First-principles data

In2HfF6 (P-3m1) by HSE06+D3 → E_form -2.9 eV atom⁻¹
monoclinic Ti₅TaN₆ (C2/m, no. 12) by r2SCAN meta-GGA → volume per atom 10 Å^3/atom
monoclinic CaPbGeO₅ (C2/c, no. 15) by r2SCAN meta-GGA → theoretical density 6.08 g/cc, cohesive energy 4.82 eV atom⁻¹
monoclinic InAl₇N₈ (Cm, no. 8) by r2SCANh → E_form -1.4 eV atom⁻¹
tetragonal ZrNbSi (I4/mmm, no. 139), spin-orbit: if heavy by phonons alone in r2SCAN, at 300 K → phonon contribution to the electrical resistivity at 300 K at the r2SCAN level, with any spin-orbit coupling (SOC) correction included 17.44 micro-ohm cm, electron λ_mfp (300 K, r2SCAN, any SOC correction applied) 9.1 nm
orthorhombic YAsTe (Pnma, no. 62) by r2SCAN+rVV10 → net magnetic moment μ 0.0 μB per atom
tetragonal Ni₁₂Pt₃Al (P4/mmm, no. 123) by r2SCAN meta-GGA → compression modulus 215 GPa
chalcopyrite AgGaS2 (I-42d) by r2SCAN meta-GGA → compression modulus 68 GPa; vs experiment: bulk modulus 72.2 GPa (average of published measurements)
hexagonal ZnWN₂ (P6₃/mmc, no. 194) by r2SCAN meta-GGA → E_form -0.4 eV atom⁻¹
monoclinic Tb₂Mo₂C₃ (C2/m, no. 12) by r2SCAN meta-GGA → volume per atom 15 Å^3/atom
PtAg3 (Pm-3m) by phonons alone in r2SCAN, at 300 K → electronic mean free path ℓ at T = 300 K calculated with r²SCAN 42.8 nm
tetragonal CdZn₄O₅ (I4̄m2, no. 119) by r2SCAN meta-GGA → hydrostatic piezoelectric coefficient dh 0.0 pC/N, largest shear component of the piezoelectric tensor dij 22.5 pC/N, max. thickness-shear k² 20.0 %
tetragonal CuAl₃As₂Te₂ (P4̄m2, no. 115) by DD-RSH-CAM with spin-orbit coupling → calculated bandgap 1.6 eV
BeSnAsP (I212121) by r2SCAN meta-GGA → compression modulus 73 GPa
tetragonal PbGe₂O₆ (P4₂/mnm, no. 136) by r2SCAN meta-GGA → volume per atom 11 Å^3/atom
Zr8O3N2 (R-3m) by r2SCAN meta-GGA → volume per atom 15 Å^3/atom
LaNi2In2 (P4/nmm), (211) surface, no spin by r2SCAN meta-GGA → surface energy γ 1.1 J/m²
tetragonal AgIn₃Sb₂Te₂ (P4̄m2, no. 115) by r2SCAN+rVV10 → blueshift of the highest-frequency Raman-active mode under 1% linear compression 6.29 cm⁻¹
tetragonal CuInGeS₄ (I4̄, no. 82) by r2SCAN+rVV10 → theoretical density 4.11 g/cc, decomposition energy (negative if stable) 2 meV per atom, cohesive energy 3.85 eV atom⁻¹; vs experiment: CuInGeS4 (tetragonal): density 4.02 g/cm³ (directly measured)
cubic Ti₃Al₂O (P4₁32, no. 213), temperature: 300 by DFT (PBEsol) (remark: without scattering by electrons; metallic, and in good metals electrons carry most of the heat; the lattice part leaves out scattering by electrons, so may be too high) → κL in the highest-conductivity direction (BTE, PBEsol, 300 K) 16.41 W m-1 K-1, average lattice thermal conductivity of the isotopically pure crystal at 300 K (BTE, PBEsol) 16.82 W m-1 K-1, lattice thermal conductivity along the a axis at 300 K from the Boltzmann transport equation with the PBEsol functional 16.41 W m-1 K-1, κL along b at 300 K (BTE, PBEsol) 16.41 W m-1 K-1, κ_lat,c (300 K, BTE, PBEsol) 16.41 W m-1 K-1
orthorhombic ScHfGe₄ (Amm2, no. 38) by anisotropic Eliashberg theory in r2SCAN → anisotropic Eliashberg Tc (r2SCAN) 0.0 K
monoclinic Tb₃Dy₂Te₆ (C2/m, no. 12) by phonons alone in r2SCAN, at 300 K → electronic mean free path ℓ at T = 300 K calculated with r²SCAN 5.5 nm
tetragonal Na₃CuO₂ (P4₂/mnm, no. 136) by r2SCAN meta-GGA → theoretical density 2.73 g/cc, decomposition energy (negative if stable) -4 meV per atom, cohesive energy 3.38 eV atom⁻¹
hexagonal Zr₄GaC₃ (P6₃/mmc, no. 194) by r2SCAN meta-GGA → compression modulus 168 GPa